Computed values

Fe8Pt (100) (I4/mmm, no. 139), d_slab = 12.8 Å
functional: DFT-r2SCAN
remark: doubtful: it includes the strain energy of another functional's geometry
surface energy: 2.43 J/m²

Cs2PdSeTe (Cm, no. 8), Br_Te defect, sublattice concentration 1/7
functional: DFT-PBEsol
substitution energy: -0.26 eV

HfTi2Te5Se (Cc)
functional: rev-vdW-DF2
volume: 26.9 Å³ per atom

Sc2TiRh5B2 (P4/mbm, no. 127), Se_B defect, sublattice concentration 1/8
functional: MACE-MPA-0 (machine-learned potential)
substitution energy: 1.59 eV

NiCuAl (001) (Cmcm, no. 63), d_slab = 9.5 Å
functional: DFT-PBEsol
work function: 4.79 eV

Zr5RuSb3 (P63/mcm, no. 193), Pb_Sb defect, sublattice concentration 1/12
functional: DFT-PBEsol
density of states within about 0.4 eV of the Fermi level: 0.711 states/eV per atom

Sc2Zn (I4/mmm), (100) surface, 4.9 Å film
functional: DFT (LDA)
work function: 2.76 eV

Sc4Ag2HgAl (C2/m, no. 12)
functional: r²SCAN+D3(BJ)
calculated band gap: 0.00 eV

Sc3PtAu2In3 (P31m, no. 157), Cd_Au defect, sublattice concentration 1/6
functional: DFT-PBEsol
density of states within about 0.4 eV of the Fermi level: 0.470 states/eV per atom

Sr4RhAg (110) (C2/c, no. 15), d_slab = 14.3 Å
functional: DFT-PBEsol
work function: 2.79 eV

Ba2GaSe (001) (Cmcm, no. 63), d_slab = 4.5 Å
functional: DFT-HSE06
remark: doubtful: this k-mesh is coarse for a metal
electron affinity: 1.64 eV

Sc2HfCu (110) (P4/mmm, no. 123), d_slab = 4.4 Å
functional: DFT-r2SCAN
surface energy: 1.28 J/m²

scheelite-type yttrium orthovanadate, neutral vanadium antisite on the Y site, periodic cell with 24 atoms
functional: r²SCANh
remark: doubtful
calculated widest gap near the Fermi level: 2.295 eV
experiment: undoped YVO4 (I41/amd): band gap = 3.8 eV

YScZn6 (P4/mmm, no. 123), Li_Zn defect (next to 2 Sc, 2 Y and 10 Zn), sublattice concentration 1/24
functional: DFT-r2SCAN
lattice constant a: 4.545 Å
lattice constant c: 6.454 Å
mean distance from the doped site to its 14 nearest neighbours: 2.956 Å
change in volume per atom: -0.020 %

NbW2S3Te2Se (Cm, no. 8)
functional: HSE06+D3(BJ)
remark: doubtful: it includes the strain energy of another functional's geometry
energy of mixing from NbW2S3Te3 and NbW2S3Se3 in the Cm structure: 2.725 meV/atom

Ta4GaGeC2 (P-6m2, no. 187), substitutional vanadium impurity at the Ta site (site 2 of 2), sublattice concentration 1/16
functional: mTASK
density of states within about 0.4 eV of the Fermi level: 0.356 states/eV per atom

Sc3NiAu2 (10-10) (P-3m1, no. 164), d_slab = 8.0 Å
functional: DFT-HSE06
calculated band gap: 0.00 eV

Mn5NiCo4 (P4/mmm, no. 123)
functional: DFT-r2SCAN
lattice constant a: 2.854 Å
lattice constant c: 14.31 Å
density: 8.103 g/cm³
mean distance to the nearest neighbour: 2.470 Å
mean distance from Ni to its 8 nearest neighbours: 2.510 Å

B1 calcium telluride
functional: DFT-r2SCAN
volume: 32.6 Å³ per atom
experiment: volume = 31.93 Å³/atom (diffraction)

MgAs2 (I4122, no. 98), Ca_Mg defect, sublattice concentration 1/8
functional: DFT-PBEsol
calculated widest gap near the Fermi level: 0.644 eV
calculated gap between filled and empty levels: 0.644 eV

Ag5Cu2 (100) (C2/m, no. 12), d_slab = 14.2 Å
functional: r²SCAN+D4
density of states within about 0.2 eV of the Fermi level: 0.284 states/eV per atom

Ti3ZnAl (C2/c, no. 15), In_Al defect, sublattice concentration 1/6
functional: DFT-HSE06
density of states within about 0.4 eV of the Fermi level: 0.631 states/eV per atom

Nb3Au2 (I4/mmm), Zn substituting for Au, 1 in 10
functional: DFT-HSE06
substitution energy: 0.13 eV

CaAgCu3Ni (Cm)
functional: DFT-PBEsol
density of states within about 0.4 eV of the Fermi level: 0.365 states/eV per atom
shear modulus (Hill average): 51.66 GPa
Young's modulus (Hill average): 134.6 GPa
energy of mixing from CaAgCu4 and CaAgNi4 in the F-43m structure: -16.44 meV/atom
Poisson's ratio (Hill average): 0.303
longitudinal speed of sound in a polycrystal: 4.872 km/s